First-principles data

## barium lanthanum telluride (BaLa2Te4) (Cmcm), neutral Ba-site vacancy (VBa), 28-atom cell
HSE06 results
computed max. energy gap near E_F: 1.512 eV
computed E_LUMO − E_HOMO: 1.512 eV

## scandium indium gallium nitride (ScIn2Ga3N6) (P3m1), Ge at the N position (GeN) (next to 3 Ga and 1 Sc), 1 in 24
HSE06 results
computed E_LUMO − E_HOMO: 0.000 eV

## platinum silver selenide (Pt2AgSe3) (P-3m1), neutral Ag-on-Pt antisite defect (AgPt) (6-fold site), 36-atom cell, from the pure elements
AM05 results
remark: doubtful: it includes the strain energy of another functional's geometry
formation energy: 0.70 eV

## MnRhNiAl intermetallic (F-43m), (110) facet, 6.2 Å film
r²SCAN results
vacuum work function: 4.61 eV

## perovskite O3RbU
mTASK results
maximum local spin moment: 1.162 μB
lab value: ordered moment = 0.2 μB (for U, low-temperature neutron powder diffraction)

## WMoS2Te2, Se substituting for S (next to 1 Mo and 2 W) in a sheet, 1 in 12
HISS results
computed max. energy gap near E_F: 1.640 eV
computed E_LUMO − E_HOMO: 1.640 eV

## At3La (Cmcm), two-dimensional crystal, 2 layers
HSE06+D3(BJ) results
computed band gap E_g: 2.38 eV

## WSi3C4 (Fmm2)
r²SCAN results
remark: doubtful: the cells may be in different spin or electronic states, so their differences needn't come from the stated change
cell parameter a: 6.343 Å
cell parameter along the b axis: 6.345 Å
lattice parameter c: 8.921 Å

## Ca2HfIr3 (P63/mmc), W substituting for Hf, 25% W
HSE12s results
average DOS within approximately ±0.4 eV of the Fermi level: 0.437 states/eV per atom

## Y8As3Te4S (R-3m), neutral Y vacancy (next to 2 As, 1 S and 3 Te), 32-atom cell, from the pure elements
GGA-PBEsol results
formation energy: 2.42 eV

## LaYNiCu (F-43m), (110) surface, 9.8 Å film
GGA-PBEsol results
average DOS within approximately ±0.2 eV of the Fermi level: 0.875 states/eV per atom

## Ge5Si2 (Imm2)
HSE06 results
computed max. energy gap near E_F: 1.125 eV
computed E_LUMO − E_HOMO: 1.125 eV

## cesium gold iodide (Cs3Au2I) (P4/mmm), Zn at the Au position (ZnAu), 25% Zn
TASK results
maximum local spin moment: 0.073 μB

## chromium nitride (Cr4N) (Fdd2)
PBEsol+DMFT results
largest lasting magnetic moment of any d shell in the paramagnetic regime: 0.479 μB
highest instantaneous on-site magnetic moment of the d electrons: 2.138 μB
mass enhancement factor: 1.491

## VMoAs4 (Cm), P substituting for As (next to 3 As, 2 Mo and 1 V), 1 in 24
r²SCAN results
ΔE_sub: -0.30 eV

## Hf2PdNi3Al2 (P3m1), (11-20) surface, 10.2 Å film
MS-B86bl results
average DOS within approximately ±0.2 eV of the Fermi level: 0.668 states/eV per atom

## manganese cobalt oxide (Mn2CoO6) (P-31m), two-dimensional crystal, 1 layer
HSE06+D3(BJ) results
remark: doubtful: it includes the strain energy of another functional's geometry
enthalpy of formation: -1.31 eV/atom

## A15 V3Sn (Pm-3n), Rh substituting for Sn, 12.5% Rh
HSE06 results
average DOS within approximately ±0.4 eV of the Fermi level: 0.822 states/eV per atom

## L12 Rh3Ta (Pm-3m), Mg at the Ta position (MgTa), 1 in 8
optB88-vdW results
remark: doubtful: it includes the strain energy of another functional's geometry
ΔE_sub: 1.70 eV

## TiMoNi4Si9 (Cm)
optPBE-vdW results
average DOS within approximately ±0.4 eV of the Fermi level: 0.433 states/eV per atom

## Au4Cu4Ge (I4/mmm), Cd substituting for Au, 1 in 12
HISS results
average DOS within approximately ±0.4 eV of the Fermi level: 0.217 states/eV per atom

## Br2CuLi4N(100) surface (Immm), 9.1 Å film
r2SCAN+D4 results
surface energy: 0.89 J/m^2

## CN2O2Y2(11-20) surface (P-3m1), 5.5 Å film
HSE12 results
ionization potential (IP): 5.29 eV

## gamma′-tetracobalt nitride, Mg at the Co position (MgCo) (12-fold site), 6.25% Mg
PBEsol+DMFT results
largest lasting magnetic moment of any d shell in the paramagnetic regime: 1.675 μB
highest instantaneous on-site magnetic moment of the d electrons: 1.899 μB